First-principles data

[CAM-B3LYP] CdHg2S2Se [R3m]: computed smallest direct gap = 3.064 eV
[HSE06+D3(BJ)] C16H8F2N2O2 [P21/c, #14]: computed smallest direct gap = 1.693 eV; vs experimental value: C16H8F2N2O2 (P21/c): optical gap 1.66 eV (film, 20 nm, UV-vis absorption)
[HSE06 hybrid DFT] AuHg2AlSe4 [I-42m, #121]: computed smallest direct gap = 0.365 eV
[r2SCAN+D3(BJ)] InGaAl4As4P2 [Cm]: computed smallest direct gap = 1.678 eV
[HSE06 hybrid DFT] ordered Sn0.2Si0.8 [Imm2, #44]: computed smallest direct gap = 0.665 eV
[N12-SX] LiCuBi2O2S2 [P-4m2]: computed smallest direct gap = 1.799 eV, median energy of the optical transitions = 5.846 eV
[HSE06 hybrid DFT] InGa3N4 [Pmm2]: computed smallest direct gap = 2.035 eV; vs experimental value: In0.25Ga0.75N (alloy, wurtzite, P63mc): band gap 2.71 eV (film, spectroscopic ellipsometry)
[HSE06 hybrid DFT] Ag3AsO4 [P-43n, #218], (001) plane strained biaxially by -3% (remark: doubtful): computed smallest direct gap = 1.208 eV; vs experimental value: unstrained Ag3AsO4 (P-43n): band gap 1.6 eV (powder)
[revTPSS] Mg3Sn3Se2Te4 [C2/m], +3% uniaxial strain along [001], other dimensions held: computed smallest direct gap = 0.549 eV
[HSE06 hybrid DFT] MgHgZnSe3 [P63mc], at 6 GPa: computed smallest direct gap = 1.495 eV, hole mass (harmonic mean over directions) = 0.419 m_e
[HSE06 hybrid DFT] La6BiSbO6 [Cm]: computed smallest direct gap = 1.320 eV
[r2SCAN meta-GGA] stannite-type Cu2CdSnTe4, -1.5% [100] uniaxial strain (remark: doubtful: the gap is so narrow that the bands may be crossed or inverted): computed smallest direct gap = 0.124 eV
[DD-r2SCANH] C2H9N4O4As [Cc, #9], pressurized to 0.5 GPa: computed smallest direct gap = 8.576 eV
[HSE06 hybrid DFT] Cs3SO4H [P-43m], -1% uniaxial strain along [111]: computed smallest direct gap = 4.107 eV, hole mass (harmonic mean over directions) = 0.564 m_e, energy relative to the unstrained cell = 0.269 meV/atom, uniaxial stress, positive in tension = -0.258 GPa
[HSE06 hybrid DFT] PbZn2O3 [Immm, #71], pressurized to 5 GPa: computed smallest direct gap = 2.879 eV, hole mass (harmonic mean over directions) = 0.681 m_e
[HSE06 hybrid DFT] V2Mn3CoGe2 [R3m, #160], in the unit cell of V2Mn3CoSn2 (remark: doubtful): computed smallest direct gap = 1.371 eV
[GGA-PBEsol] Mg2GeO4 [C2/m], on the lattice of Mg2SnO4 (remark: doubtful: a control may not isolate what it is meant to, or may not be quite as described): computed smallest direct gap = 2.899 eV; vs experimental value: Mg2GeO4 (spinel, Fd-3m): optical gap 5.1 eV (film, spectroscopic ellipsometry)
[HSE06 hybrid DFT] 2H-MoTe2, (11-20) plane strained biaxially by +0.75%: computed smallest direct gap = 1.378 eV; vs experimental value: unstrained MoTe2 (P63/mmc): smallest direct gap 1.03 eV (room-temperature photoluminescence)
[WC] Ta2O5 [C2/m, #12], (010) biaxial strain, ε∥ = -2.25%, ε⊥ = 0: computed smallest direct gap = 3.360 eV; vs experimental value: unstrained Ta2O5 (Amm2): band gap 4.0 eV (powder, diffuse reflectance)
[HSE06+D3(BJ)] C3H5P3O8 [Cmc21, #36]: computed smallest direct gap = 6.938 eV, hole mass (harmonic mean over directions) = 2.559 m_e
[r2SCAN meta-GGA] NaHgSe [C2/m, #12]: computed smallest direct gap = 1.654 eV
[r2SCAN meta-GGA] NiZnC4N4 [P42/mcm], at 6 GPa: computed smallest direct gap = 2.998 eV
[HSE06 hybrid DFT] BiMoN3 [Ama2], +1% uniaxial strain along [100]: computed smallest direct gap = 1.909 eV, energy relative to the unstrained cell = 0.944 meV/atom, uniaxial stress, positive in tension = 2.008 GPa
[optB88-vdW] PbZnTe2 [R3m, #160], (0001) plane strained biaxially by +2%: computed smallest direct gap = 0.731 eV
[HSE06 hybrid DFT] Na2InBiBr6 [R3, #146]: computed smallest direct gap = 2.685 eV
[HSE06 hybrid DFT] K3NbSe2Te2 [Fmm2]: computed smallest direct gap = 1.999 eV, hole mass (harmonic mean over directions) = 0.765 m_e
[HSE06 hybrid DFT] K3AlF6 [Fm-3m], -2% biaxial strain in the (001) plane: computed smallest direct gap = 8.742 eV, energy relative to the unstrained cell = 5.434 meV/atom, mean in-plane stress, positive in tension = -2.381 GPa
[HSE06+D3(BJ)] SnAu2Br8 [P-1, #2]: computed smallest direct gap = 0.855 eV
[HSE06+D3] AlGa3S4Cl4 [Cm, #8]: computed smallest direct gap = 4.623 eV
[HSE06 hybrid DFT] Y3ScO6 [R-3, #148], +3% [0001] uniaxial strain: computed smallest direct gap = 6.055 eV, energy relative to the unstrained cell = 5.316 meV/atom, uniaxial stress, positive in tension = 4.248 GPa
[GW (G0W0@HSE06)] BaGe3O4 [P-62c], +2.4% biaxial strain in the (10-10) plane: computed smallest direct gap = 3.831 eV
[r2SCAN0] Si3GeC4 [Amm2]: computed smallest direct gap = 4.559 eV